GFN1-xTB (tight binding) gives AlB3N2P2 (P3m1) a volume per atom of 10.5 Å3/atom. HSE06@PBE gives Li2CO3 (P63/m) a theoretical minimum direct energy gap of 7.494 eV. In experiments on Li2CO3 (C2/c), the optical gap is 7.5 eV (roughly, between 7.1 and 7.6 eV by the onset's assumed shape, at 295 K, by reflection electron energy loss spectroscopy). GW (G0W0@PBE) gives HfTiO4 (Pmmn) a theoretical minimum direct energy gap of 3.748 eV. r²SCAN+rVV10 predicts that rhombohedral CdSiO3 (cadmium metasilicate) (R-3) (at 2 GPa) has a theoretical energy gap of 3.24 eV. In experiments on CdSiO3 (P21/c) at ambient pressure, the band gap is 5.1 eV (powder, 10 K, synchrotron UV-VUV luminescence excitation edge). HSE06@PBE predicts that trigonal InGa2P3 (P3m1) (biaxially strained by -2.4% in the (11-20) plane) has a theoretical minimum direct energy gap of 1.629 eV. PBE gives a 2D sheet of CdNiTiTe4 (biaxial in-plane strain ε = +1%) (remark: doubtful) a work function of 4.61 eV. rev-vdW-DF2 gives BN (Fmm2) (+1% uniaxial strain along [010]) an a of 2.512 Å, a lattice constant b of 6.623 Å, a unit-cell parameter c of 4.345 Å, a ρ of 2.280 g/cc, a ⟨d_NN⟩ of 1.449 Å and a shortest N nearest-neighbour distance of 1.449 Å. Measurements on unstrained BN (cubic (β), F-43m) find a density of 3480 kg/m³. MACE-MPA-0 (machine-learned potential) predicts that InN (P63/mmc) has a G_VRH of 45.88 GPa, a Young's modulus E in the Hill approximation of 126.2 GPa, a ΔE relative to the WZ phase of 376.6 meV/atom and a Poisson's ratio (Voigt–Reuss–Hill average) of 0.375. PET-MAD-S 1.6 (machine-learned potential) predicts that tetragonal Zr3TiN4 (P4/mmm) (biaxially strained by -0.75% in the (001) plane) has a minimum optical phonon frequency ω_min at the Γ point (imaginary modes negative) of 121.5 cm^-1. PET-OMAD-S (machine-learned potential) gives Mg5Se2Te3 (R3m) a minimum optical phonon frequency ω_min at the Γ point (imaginary modes negative) of 22.64 cm^-1. PET-MAD-S 1.6 (machine-learned potential) predicts that trigonal Al6As5Sb (P3m1) has a volume per atom of 24.0 Å3/atom. B3LYP predicts that beta-mercuric sulfide (F-43m) has a theoretical energy gap of 0.54 eV. Measurements on HgS (F-43m) find an optical gap of 0.54 eV (film, absorption edge from transmission and reflection). LDA predicts that trigonal TiVI6 (P-31m) (+1% uniaxial deformation along [0001]) has a N(E) within ~0.2 eV of E_F of 0.733 states/eV per atom, a spin polarisation near the Fermi level of 65.60 % and a highest spin moment of any atom of 2.013 Bohr magnetons. rSCAN gives hexagonal TiO2 (titania) (P6_222) a total energy with respect to the P3121 structure of -0.02 meV/atom. PET-OMat-S (machine-learned potential) gives TiTaRu2 (P4/mmm) (-1% uniaxial strain along [001]) a strain energy E_s of 0.687 meV/atom and a σ (uniaxial, tension positive) of -1.348 GPa. PBEsol gives orthorhombic Ag3CuCo2Sn2 (Amm2) a ρ of 9.852 g/cc, a ⟨d_NN⟩ of 2.641 Å, an a of 4.503 Å, a lattice constant b of 5.699 Å, a unit-cell parameter c of 9.752 Å and a mean distance d_avg of the 12 nearest atoms from the Co site of 2.811 Å. PBEsol predicts that tetragonal TlYTe2 (I4/mcm) (remark: doubtful: the cell is unstable against strain in DFT) has an elastic stiffness coefficient c11 of 33.60 GPa, an elastic stiffness coefficient c12 of 7.47 GPa, an elastic stiffness coefficient c13 of 13.40 GPa, an elastic stiffness coefficient c33 of 70.73 GPa and an elastic stiffness coefficient c44 of -37.94 GPa. HSE06@PBE predicts that monoclinic HfSnGe4Si2O16 (Cm) (biaxially strained by -3% in the (100) plane) has a theoretical energy gap of 4.69 eV. PBEsol predicts that a 2D sheet of TaWS4 (biaxial in-plane strain ε = -3%) has a work function of 5.82 eV. SevenNet-0 (machine-learned potential) predicts that trigonal Sn2CdSeTe2 (P3m1) has an elastic stiffness coefficient c44 of 20.44 GPa, a Poisson's ratio (Voigt–Reuss–Hill average) of 0.351, a polycrystalline longitudinal sound velocity of 3.113 km s⁻¹, a transverse elastic wave velocity in the polycrystal of 1.493 km s⁻¹ and a Debye temperature Θ_D from the average sound velocity of 161.8 K. LDA gives a 2D sheet of PbZrBr6 (biaxial in-plane strain ε = +3%) an ionization potential (IP) of 7.09 eV. vdW-DF gives trigonal ZnB2I8 (P-3m1) a CBM effective mass of 0.57 mₑ. MACE-MPA-0 (machine-learned potential) predicts that rhombohedral CuZnO2 (R3m) has a volume per atom of 12.1 Å3/atom. PBEsol gives TiN (titanium mononitride) (using the HfN cell parameters) a N(E) within ~0.2 eV of E_F of 0.540 states/eV per atom, a mean carrier speed at the Fermi energy of 5.838 10⁵ m/s, a G_VRH of 106.2 GPa, a Young's modulus E in the Hill approximation of 243.4 GPa, an elastic stiffness coefficient c11 of 213.4 GPa and an elastic stiffness coefficient c12 of 65.18 GPa. Experimentally, unstrained TiN (Fm-3m) has a Young's modulus of 440 GPa. Experimentally, unstrained TiN (cubic, Fm-3m) has a shear modulus of 192 GPa, a C11 of 625 GPa and a C12 of 165 GPa. rev-vdW-DF2 gives GeIn2S2Te2 (R3m) a volume per atom of 25.7 Å3/atom. PBE gives a 2D sheet of WTe2 (tungsten telluride) (biaxial in-plane strain ε = +1.6%) a work function of 4.46 eV. LDA gives hexagonal PtSe2 (platinum(IV) selenide) (P6_3/mmc) a N(E_F) of 0.478 states/eV per atom and an energy relative to the 1T phase of 406.6 meV/atom. AM05 gives orthorhombic PtAgNiAl (Pmmm) a volume per atom of 13.7 Å3/atom. LDA predicts that hexagonal VSeTe (P-6m2) (biaxially strained by -1.2% in the (0001) plane) has a N(E) within ~0.2 eV of E_F of 0.870 states/eV per atom, a spin polarisation near the Fermi level of -17.93 % and a highest spin moment of any atom of 0.643 Bohr magnetons. PET-OMat-S (machine-learned potential) gives W2PtNi (Pmmm) a volume per atom of 14.6 Å3/atom. PBE gives LaCuZr2O6 (P4/mmm) a G_VRH of 46.38 GPa, a Young's modulus E in the Hill approximation of 126.8 GPa, an elastic stiffness coefficient c11 of 284.4 GPa, an elastic stiffness coefficient c12 of 64.71 GPa and an elastic stiffness coefficient c13 of 112.8 GPa. PBEsol gives rhombohedral Co2Cu3 (R-3m) a N(E) within ~0.2 eV of E_F of 0.552 states/eV per atom, a spin polarisation near the Fermi level of -42.08 % and a highest spin moment of any atom of 1.572 Bohr magnetons.